{"formula": "AlSb", "sg": "Pa-3", "xc": "DFT-r2SCAN", "remark": "doubtful: it includes the strain energy of another functional's geometry", "E_f [eV atom⁻¹]": -0.1, "measured": "AlSb (F-43m): formation enthalpy -50.4 kJ/mol, or -0.261 eV per atom"}
{"formula": "RhCuAl", "sg": "P3m1", "xc": "MACE-MPA-0 (machine-learned potential)", "E_f [eV atom⁻¹]": -0.3}
{"formula": "Mo₃Ru₆Co", "sg": "P3m1", "xc": "DFT-PBEsol", "E_f [eV atom⁻¹]": 0.1}
{"formula": "Zr3Si3N8", "sg": "P-6", "xc": "vdW-DF2", "remark": "doubtful: it includes the strain energy of another functional's geometry", "E_f [eV atom⁻¹]": -1.3}
{"formula": "Al₂AsBi", "sg": "P3m1", "xc": "PBEsol+D3", "E_f [eV atom⁻¹]": -0.1}
{"formula": "TlSe-type InGaSe2", "sg": "I4/mcm", "xc": "SevenNet-l3i5 (machine-learned potential)", "remark": "doubtful: it includes the strain energy of another functional's geometry", "E_f [eV atom⁻¹]": -0.5}
{"formula": "SnGe₂Se₂Te", "sg": "Immm", "xc": "MACE-MPA-0 (machine-learned potential)", "E_f [eV atom⁻¹]": -0.2}
{"formula": "CoZnTe₂", "sg": "P4̄m2", "xc": "revPBE", "remark": "doubtful: it includes the strain energy of another functional's geometry", "E_f [eV atom⁻¹]": -0.1}
{"formula": "Ga₂TeSe", "sg": "P6̄m2", "xc": "DFT-r2SCAN", "remark": "doubtful: it includes the strain energy of another functional's geometry", "E_f [eV atom⁻¹]": -0.5}
{"formula": "CaTiN₂", "sg": "P6̄m2", "xc": "DFT-r2SCAN", "E_f [eV atom⁻¹]": -1.1}
{"formula": "SnGe", "sg": "P3̄m1", "xc": "PET-MAD-S 1.6 (machine-learned potential)", "E_f [eV atom⁻¹]": 0.0}
{"formula": "InScO₃", "sg": "R3c", "xc": "DFT-PBEsol", "E_f [eV atom⁻¹]": -2.6}
{"formula": "cubic perovskite SrNbO₃", "xc": "DFT-PBEsol", "E_f [eV atom⁻¹]": -3.0}
{"formula": "InAlSb₂", "sg": "R3m", "xc": "WC", "E_f [eV atom⁻¹]": -0.1}
{"formula": "stannic oxide (SnO₂)", "sg": "P6₄22", "xc": "DFT-PBEsol", "E_f [eV atom⁻¹]": -1.3, "measured": "SnO2 (cassiterite, P42/mnm): formation enthalpy -581 kJ/mol (298 K)"}
{"formula": "Zn3SSe2", "sg": "P3m1", "xc": "SevenNet-l3i5 (machine-learned potential)", "E_f [eV atom⁻¹]": -0.5}
{"formula": "Fe4SeTe3", "sg": "P4mm", "xc": "rev-vdW-DF2", "remark": "doubtful: it includes the strain energy of another functional's geometry", "E_f [eV atom⁻¹]": -0.1}
{"formula": "MgZn5S6", "sg": "P3m1", "xc": "PBE+D3", "E_f [eV atom⁻¹]": -1.0}
{"formula": "GaPbTe", "sg": "R3̄m", "xc": "MS2", "remark": "doubtful: it includes the strain energy of another functional's geometry", "E_f [eV atom⁻¹]": 0.0}
{"formula": "alpha-quartz germania", "sg": "P3₂21", "xc": "PBE+D3(BJ)", "remark": "doubtful: it includes the strain energy of another functional's geometry", "E_f [eV atom⁻¹]": -1.6, "measured": "formation enthalpy -551 kJ/mol (hexagonal, 298 K)"}
{"formula": "Ni5V2Ge5", "sg": "Cmcm", "xc": "DFT-PBE", "E_f [eV atom⁻¹]": -0.2}
{"formula": "Ni2CoSn", "sg": "F-43m", "xc": "MACE-MPA-0 (machine-learned potential)", "remark": "not the ground state", "E_f [eV atom⁻¹]": 0.0}
{"formula": "Cr₃Fe₃Ir₂", "sg": "P6̄m2", "xc": "DFT-PBEsol", "remark": "doubtful: it includes the strain energy of another functional's geometry", "E_f [eV atom⁻¹]": -0.1}
{"formula": "Li₂CuNbO₄", "sg": "P6̄m2", "xc": "MACE-MPA-0 (machine-learned potential)", "E_f [eV atom⁻¹]": -1.8}